Simulation summary

As measured, unstrained Sc2S3 (orthorhombic, Fddd) has a density of 2.91 g/cm³ (298 K). HSE06 gives Sc2S3 [Fddd] (uniaxial strain ε = +1.6% along [001]) a lattice constant a of 7.376 Å, a lattice parameter b of 10.40 Å, a unit-cell parameter c of 22.44 Å, a mass per unit volume of 2.873 g/cm^3, a ⟨dNN⟩ of 2.554 Å and a shortest Sc nearest-neighbour distance of 2.546 Å.
HSE06 gives Al3GaO4 [C2] (-2% biaxial strain in the (001) plane) a lattice constant a of 4.895 Å, a lattice parameter b of 8.125 Å, a unit-cell parameter c of 5.015 Å, a mass per unit volume of 3.610 g/cm^3, a ⟨dNN⟩ of 1.879 Å and a shortest Al nearest-neighbour distance of 1.840 Å.
PBEsol gives Ru2CuAl [P4/mmm] a lattice constant a of 4.143 Å, a unit-cell parameter c of 2.975 Å, a mass per unit volume of 9.516 g/cm^3 and a ⟨dNN⟩ of 2.550 Å.
PBEsol predicts that AgCuSnTe3 [P21/m] has a lattice constant a of 8.218 Å, a lattice parameter b of 4.289 Å, a unit-cell parameter c of 8.630 Å, a mass per unit volume of 7.351 g/cm^3, a ⟨dNN⟩ of 2.749 Å and an angle between the a and c axes of the conventional cell of 91.83 deg.
HSE06 gives ordered Mg0.4Hg0.4Zn0.2Te [R3m] a lattice constant a of 4.557 Å, a unit-cell parameter c of 55.76 Å, a mass per unit volume of 5.728 g/cm^3 and a ⟨dNN⟩ of 2.770 Å.
r2SCAN gives Cd2SnZnO4 [Imm2] a lattice constant a of 5.702 Å, a lattice parameter b of 5.860 Å, a unit-cell parameter c of 7.920 Å, a mass per unit volume of 5.934 g/cm^3 and a ⟨dNN⟩ of 2.089 Å.
r2SCAN gives ordered ZrIn0.5Al0.25Ga0.25 [Cmmm] a lattice constant a of 6.170 Å, a lattice parameter b of 8.604 Å, a unit-cell parameter c of 12.36 Å, a mass per unit volume of 6.998 g/cm^3, a ⟨dNN⟩ of 3.055 Å and a shortest Zr nearest-neighbour distance of 3.044 Å.
r2SCAN predicts that CaMg2Ir [Cmcm] (+1% biaxial strain parallel to (001)) has a lattice constant a of 4.286 Å, a lattice parameter b of 10.49 Å, a unit-cell parameter c of 7.939 Å, a mass per unit volume of 5.228 g/cm^3, a ⟨dNN⟩ of 2.785 Å and a shortest Ir nearest-neighbour distance of 2.703 Å.
Experimentally, unstrained Ta2Co (I4/mcm) has a = 6.116, c = 4.969 Å (diffraction). r2SCAN predicts that Ta2Co [I4/mcm] (+1% biaxial strain in the (110) plane) has a lattice constant a of 6.081 Å, a unit-cell parameter c of 5.017 Å, a mass per unit volume of 15.07 g/cm^3, a ⟨dNN⟩ of 2.571 Å, a shortest Co nearest-neighbour distance of 2.509 Å and a longest Co bond length in the first coordination shell of 2.617 Å.
r2SCAN predicts that La2Y3LuO9 [P3m1] (uniaxial strain ε = -1.2% along [0001]) has a lattice constant a of 3.753 Å, a unit-cell parameter c of 17.56 Å, a mass per unit volume of 6.696 g/cm^3, a ⟨dNN⟩ of 2.315 Å, a shortest O nearest-neighbour distance of 2.203 Å and a longest O bond length in the first coordination shell of 3.158 Å.
Measurements on SrNb2O6 (monoclinic, P21/c) find a density of 5.11 g/cm³ (298 K). HSE06 gives SrNb2O6 [P-31m] a lattice constant a of 5.292 Å, a unit-cell parameter c of 5.337 Å, a mass per unit volume of 4.740 g/cm^3 and a ⟨dNN⟩ of 2.042 Å.
r2SCAN+D3(BJ) gives C2H9N4O4As [Cc] a lattice constant a of 6.637 Å, a unit-cell parameter c of 16.40 Å, a mass per unit volume of 2.091 g/cm^3, a ⟨dNN⟩ of 1.162 Å, an angle between the a and c axes of the conventional cell of 96.57 deg and a shortest N nearest-neighbour distance of 1.012 Å.
r2SCAN+rVV10 predicts that ordered Ge0.5Sn0.5Te0.25S0.25Se0.5 [Cm] (external pressure of 1 GPa) has a lattice constant a of 14.21 Å, a lattice parameter b of 4.056 Å, a unit-cell parameter c of 8.613 Å, a mass per unit volume of 5.768 g/cm^3, a ⟨dNN⟩ of 2.630 Å and a shortest Sn nearest-neighbour distance of 2.632 Å.
Experiment gives CaO2 (I4/mmm) a = 3.54, c = 5.91 Å (C11) and a density of 3.23 g/cm³. r2SCAN gives CaO2 [I4/mmm] a lattice constant a of 3.268 Å, a unit-cell parameter c of 6.735 Å, a mass per unit volume of 3.327 g/cm^3, a ⟨dNN⟩ of 1.806 Å and a minimum distance from Ca to any other atom of 2.429 Å.
PBEsol predicts that Ba2Pt [R-3m] has a lattice constant a of 4.513 Å, a unit-cell parameter c of 21.66 Å and a mass per unit volume of 6.126 g/cm^3.
r2SCAN predicts that Ti5Ta [Amm2] has a lattice constant a of 4.683 Å, a lattice parameter b of 3.006 Å, a unit-cell parameter c of 14.89 Å, a mass per unit volume of 6.656 g/cm^3 and a ⟨dNN⟩ of 2.861 Å.